kesterite-type copper zinc germanium selenide, r2SCAN-optimized structure by TASK -> theoretical smallest direct band-gap energy Eg,dir 0.69 eV [experiment: band gap = 1.38 eV (powder, diffuse reflectance)]